DFT results

We ran r2SCAN+rVV10 on GeSb2Se4 (#160) and found that its theoretical band gap is 0.4 eV.

When Ga2AlIn3N6 (#157) is calculated with GW (G0W0 from PBE), the theoretical band gap is 1.1 eV.

Measurements on bulk SrO (NaCl type, Fm-3m) find a band gap of 6.0 eV (approximate). When rock-salt SrO(110) surface (#225) (film thickness 9.0 Å) is calculated with HSE06@PBE, the theoretical band gap is 3.0 eV.

Experimentally, CuTh2 (I4/mcm) has a band gap of 0 eV (a metal, no gap). We ran DFT-r2SCAN on CuTh2 (#140) and found that its theoretical band gap is 0.0 eV.

When Cu2Ti(001) surface (#63) (film thickness 8.7 Å) is calculated with DFT (LDA), the theoretical band gap is 0.0 eV.

In experiments on NbO2 (I41/a), the band gap is 0.88 eV. We ran DFT-r2SCAN on NbO2 (#194) and found that its theoretical band gap is 0.0 eV.

When Pb2Si3C5(100) surface (#5) (film thickness 11.2 Å) is calculated with DFT-PBE, the theoretical band gap is 0.9 eV.

We ran DFT-PBE on the (11-20) surface of BeGeAs2 (P3m1) (5.7 Å film) and found that its theoretical band gap is 0.0 eV.

In the lab, SnSe (alpha phase, Pnma) shows a band gap of 1.4 eV (few layers, film, 6 layers, 4.2 K, scanning tunneling spectroscopy). When an isolated sheet of alpha-SnSe (#62) (2-layer) is calculated with rev-vdW-DF2, the theoretical band gap is 0.8 eV.

Experimentally, Ga0.8In0.2As (alloy, F-43m) has a band gap of 1.13 eV (film, 300 K, direct; epitaxial single crystal on (100) GaAs, n = 1e17-1e18 cm-3, electroreflectance). When Ga4InAs5(11-20) surface (#160) (film thickness 8.1 Å) is calculated with DFT (LDA), the theoretical band gap is 1.0 eV.

As measured, bulk WMgO4 (P2/c) has a band gap of 4.95 eV (77 K, excitation threshold of thermally stimulated luminescence). When wolframite-type WMgO4(001) surface (film thickness 4.9 Å) is calculated with HSE06@PBE, the theoretical band gap is 6.3 eV.

When AlInSb2(11-20) surface (#160) (film thickness 9.1 Å) is calculated with PBE0@PBE, the theoretical band gap is 2.0 eV.

We ran PBE+D3(BJ) on Sn2HfSe6 (#12) (remark: doubtful: the gap is so narrow that the bands may be crossed or inverted) and found that its theoretical band gap is 0.1 eV.

We ran HSE06@PBE on RbCs3Cl2Br2 (#139) and found that its theoretical band gap is 5.5 eV.

When AuLiAsCl (#59) is calculated with DFT-PBE, the theoretical band gap is 0.0 eV.

We ran PBE0@PBE on Ge2STe (#8) and found that its theoretical band gap is 1.2 eV.

We ran DFT-PBE on NbHfCN (#156) and found that its theoretical band gap is 0.0 eV.

In the lab, Si (Fd-3m) shows a band gap of 1.14 eV (undoped). When diamond cubic Si(001) surface (#227) (film thickness: 6.8 Å, termination: H) is calculated with DFT-r2SCAN, the theoretical band gap is 1.9 eV.

When a sheet of AsSbSeTe2 (R3m) (3 layers) is calculated with DFT-r2SCAN, the theoretical band gap is 0.5 eV.

When InAlZnSe4 (#82) is calculated with HSE06@PBE, the theoretical band gap is 2.3 eV.

We ran PBE0@PBE on scheelite-type KO4I and found that its theoretical band gap is 5.2 eV.

When the (11-20) surface of CdZnTe2 (P3m1) (4.4 Å film) is calculated with DFT-r2SCAN, the theoretical band gap is 2.9 eV.

When Cd3STe2 (#8) is calculated with LAK, the theoretical band gap is 0.9 eV.

In the lab, bulk V2O5 (Pmmn) shows a band gap of 2.3 eV. We ran PBE+D3(BJ) on an isolated sheet of α-V2O5 (layer number N = 1) and found that its theoretical band gap is 2.1 eV.